{"compound": "B2 YCu", "system": "(110) facet, 4.8 Å thick", "method": "DFT (PBEsol)", "work function Φ [eV]": 3.18}
{"compound": "body-centered cubic niobium", "system": "(111) facet, 5.6 Å thick", "measured": "work function = 4.37 eV (single crystal, (111) face, recommended from several methods)", "method": "rev-vdW-DF2", "work function Φ [eV]": 3.83}
{"compound": "AuIn2", "system": "slab cut parallel to the (111) plane, thickness ~11 Å, Sn replacing the outermost In atoms", "method": "DFT (PBEsol)", "work function Φ [eV]": 4.25}
{"compound": "B2 nickel monoaluminide", "space_group": "Pm-3m", "system": "(110) facet, 8.1 Å thick", "measured": "work function = 4.81 eV (CsCl structure (B2), (110) face, photoemission low-energy cutoff)", "method": "DFT (PBE)", "work function Φ [eV]": 4.56}
{"compound": "VWSi4", "space_group": "Cmmm", "system": "(010) facet, 11.7 Å thick", "method": "DFT (PBE)", "work function Φ [eV]": 4.40}
{"compound": "LaNi2P2", "space_group": "I4/mmm", "system": "(100) surface, 6.0 Å film", "method": "DFT (PBE)", "work function Φ [eV]": 3.85}
{"compound": "TiIrO4", "space_group": "Cmmm", "system": "(100) surface, 12.8 Å film", "method": "DFT (PBEsol)", "work function Φ [eV]": 5.89}
{"compound": "Zr2SiGe", "space_group": "P2_1/m", "system": "(010) facet, 7.7 Å thick", "method": "r2SCAN meta-GGA", "work function Φ [eV]": 3.51}
{"compound": "VSnS2Se2", "space_group": "Pm", "system": "two-dimensional structure, 2L", "method": "PBE+D3(BJ)", "remark": "doubtful", "work function Φ [eV]": 5.53}
{"compound": "IrCu2Al3", "space_group": "Cmmm", "system": "(010) facet, 12.5 Å thick", "method": "DFT (PBEsol)", "work function Φ [eV]": 4.83}
{"compound": "CoPt2Ni", "space_group": "Pmmm", "system": "(110) facet, 6.4 Å thick", "method": "DFT (PBEsol)", "work function Φ [eV]": 5.37}
{"compound": "AgNiAl", "space_group": "I4mm", "system": "(110) facet, 4.2 Å thick", "method": "optB88-vdW", "work function Φ [eV]": 4.34}
{"compound": "δ′-dititanium nitride", "system": "(110) facet, 7.3 Å thick", "method": "DFT (PBE)", "work function Φ [eV]": 3.32}
{"compound": "LaYTe6", "space_group": "Amm2", "system": "two-dimensional structure, 2L", "method": "PBE+D3(BJ)", "work function Φ [eV]": 4.84}
{"compound": "Rb2PdTe2", "space_group": "Immm", "system": "(100) surface, 4.0 Å film", "method": "DFT-LDA", "work function Φ [eV]": 3.73}
{"compound": "MnP-type nickel monosilicide", "system": "(100) facet, 10.3 Å thick", "measured": "NiSi (Pnma): work function = 4.82 eV", "method": "DFT (PBEsol)", "work function Φ [eV]": 4.91}